DFT results

HSE06 gives GaSb$_{2}$Se [R3m, No. 160] a density of states within about 0.2 eV of the Fermi level of 0.340 states/eV per atom and a mean Fermi velocity of 7.344 10⁵ m/s.
TPSSh predicts that Rb$_{2}$SbSeCl$_{5}$ [I4mm, No. 107] (+3.38% shear deformation between [110] and [001]) has a calculated smallest direct gap of 1.084 eV, an energy relative to the unstrained cell of 0.544 meV/atom and a shear stress of 0.166 GPa.
PET-OMat-S+D3(BJ) (machine-learned potential) predicts that AlAuBrI$_{3}$ [P1, No. 1] has a lowest optical phonon at the zone centre (negative if imaginary) of 24.33 cm⁻¹.
B1WC predicts that PbSrH$_{2}$O$_{2}$ClBr [P3m1, No. 156] (uniaxial strain ∥ [11-20]: +1.6%) has a calculated smallest direct gap of 4.743 eV.
PBEsol predicts that MgPbSn2Te4 [Cmmm, No. 65] has a calculated band gap of 0.0 eV.
r2SCAN predicts that LaPb$_{3}$Se$_{4}$ [Cmmm, No. 65] has a density of states within about 0.2 eV of the Fermi level of 0.370 states/eV per atom.
MACE-MPA-0 (machine-learned potential) gives Hf4AuHgC2 [P-6m2] a volume of 17 Å³/atom.
AM05 predicts that C15 Al$_{2}$Y has a density of states within about 0.2 eV of the Fermi level of 0.641 states/eV per atom.
PET-OMat-S (machine-learned potential) predicts that PbPt$_{5}$P [P4/mmm, No. 123] (under biaxial strain of +1.2% in the (110) plane) has an energy relative to the unstrained cell of 4.333 meV/atom and a mean in-plane stress, positive in tension of 3.374 GPa.
PET-OMat-S (machine-learned potential) predicts that RuCo$_{2}$IrSi$_{4}$ [Pmmm, No. 47] has a bulk modulus of 219 GPa.
PBEsol predicts that TaP [Cmcm, No. 63] (under biaxial strain of -2% in the (001) plane) has a density of states within about 0.2 eV of the Fermi level of 0.396 states/eV per atom, a mean Fermi velocity of 4.565 10⁵ m/s, an energy relative to the unstrained cell of 19.28 meV/atom and a mean in-plane stress, positive in tension of -11.04 GPa.
PBEsol gives Cu$_{3}$Pd$_{5}$ [P4/mmm, No. 123] (+2.25% shear deformation between [100] and [001]) a density of states within about 0.2 eV of the Fermi level of 1.119 states/eV per atom, an energy relative to the unstrained cell of 2.082 meV/atom and a shear stress of 2.216 GPa.
LAK predicts that In$_{2}$TlCsICl$_{3}$ [P1, No. 1] (ordered, space group P1, 45% unlike pairs) (remark: doubtful: it includes the strain energy of another functional's geometry) has a formation energy of -1.4 eV/atom.
HSE06 gives InNiCoSb [Pmma, No. 51] (under biaxial strain of +3% in the (100) plane) (remark: doubtful: the cells may be in different spin or electronic states, so their differences needn't come from the stated change) a density of states within about 0.2 eV of the Fermi level of 0.343 states/eV per atom, a spin polarisation near the Fermi level of 1.24 % and a largest spin moment on one atom of 1.601 μB.
PET-OMat-S (machine-learned potential) gives Ga$_{2}$ZnPtBa [I-4m2, No. 119] a volume of 22 Å³/atom.
PBEsol predicts that Ti$_{3}$PbO$_{7}$ [P2$_{1}$/m, No. 11] (uniaxial strain ∥ [100]: -2%) has a volume of 12 Å³/atom.
In experiments on TiAl (L1_0, P4/mmm), the Young's modulus is 173 GPa (298 K). In experiments on TiAl (γ, P4/mmm), the shear modulus is 70.1 GPa. rev-vdW-DF2 predicts that γ-TiAl [P4/mmm] has a density of states within about 0.2 eV of the Fermi level of 0.913 states/eV per atom, a mean Fermi velocity of 3.657 10⁵ m/s, a shear modulus (Hill average) of 68.06 GPa, a Young's modulus (Hill average) of 171.0 GPa, an elastic constant C11 of 198.9 GPa and an elastic constant C12 of 63.77 GPa.
HSE06 gives YVS4 [I41/a] a calculated band gap of 1.4 eV.
LDA predicts that CoIr$_{2}$Ru [Pmmm, No. 47] (up-up-down magnetic order) (remark: doubtful) has an energy relative to the parallel start of 10.91 meV per Co atom.
SevenNet-l3i5 (machine-learned potential) gives Ga$_{7}$P$_{5}$Sb$_{2}$ [R3m, No. 160] a volume of 23 Å³/atom.
As measured, Si (diamond cubic, Fd-3m) has a highest zone-centre phonon of 520 cm⁻¹ (single crystal, micro-Raman). HSE06 gives Si [C2/m, No. 12] (remark: without LO-TO splitting) a highest zone-center phonon of 552 cm-1.
HSE06 gives ordered Hg$_{0.6}$Cd$_{0.4}$S [R3m, No. 160] a calculated smallest direct gap of 0.883 eV.
rSCAN gives ordered RbMg$_{0.5}$Cd$_{0.5}$F$_{3}$ [Fm-3m, No. 225] (under biaxial strain of -1% in the (001) plane) a calculated smallest direct gap of 5.894 eV.
PBEsol predicts that NbCr$_{2}$TiO$_{8}$ [C222, No. 21] has a calculated band gap of 0.0 eV.
HSE06 predicts that Ni$_{4}$Pt$_{3}$Mn [P4/mmm, No. 123] (under biaxial strain of -0.5% in the (001) plane) (remark: not the ground state) has a magnetic moment of 1.1 μB/atom.
PBEsol gives LuWO4 [Cmmm] a lowest optical phonon at the zone centre (negative if imaginary) of 52.34 cm⁻¹.
SCAN gives Pt$_{2}$WSe$_{4}$STe [Cm, No. 8] (remark: doubtful: it includes the strain energy of another functional's geometry) a formation energy of -0.3 eV/atom.
SCAN gives chalcopyrite CdSiAs$_{2}$ a volume of 24 Å³/atom.
PBEsol predicts that Au$_{2}$Pt$_{9}$Mn [P4/mmm, No. 123] (under biaxial strain of +0.75% in the (100) plane) has a density of states within about 0.4 eV of the Fermi level of 0.986 states/eV per atom, a spin polarisation near the Fermi level of 7.99 %, a largest spin moment on one atom of 3.673 μB, an energy relative to the unstrained cell of 1.161 meV/atom and a mean in-plane stress, positive in tension of 1.665 GPa.
HSE06 gives PtPdSi$_{2}$ [P4mm, No. 99] (uniaxial strain ∥ [100]: +0.5%) a volume of 14 Å³/atom.
PBEsol gives FeCs$_{2}$Se$_{2}$O$_{6}$ [R-3m, No. 166] a volume of 17 Å³/atom.
PBEsol gives D019 GaFe$_{3}$ (uniaxial strain ∥ [0001]: +2%) a lattice constant a of 5.074 Å, a lattice constant c of 4.195 Å, a density of 8.424 g/cm³, a mean distance to the nearest neighbour of 2.462 Å, a shortest distance from Fe to its first shell of neighbours of 2.437 Å and a longest distance from Fe to its first shell of neighbours of 2.638 Å.